Computed values

PET-MAD-S 1.6+D3(BJ) (machine-learned potential) run on C4H6N4O3S2 in P-1, at a pressure of 2 GPa finished: volume = 9.5 Å³ per atom [experiment: C4H6N4O3S2 (P-1) at ambient pressure: volume 10.81 Å³/atom (100 K, diffraction)]
SG4 run on AsIn4NP2 in P3m1 finished: volume = 23.3 Å³ per atom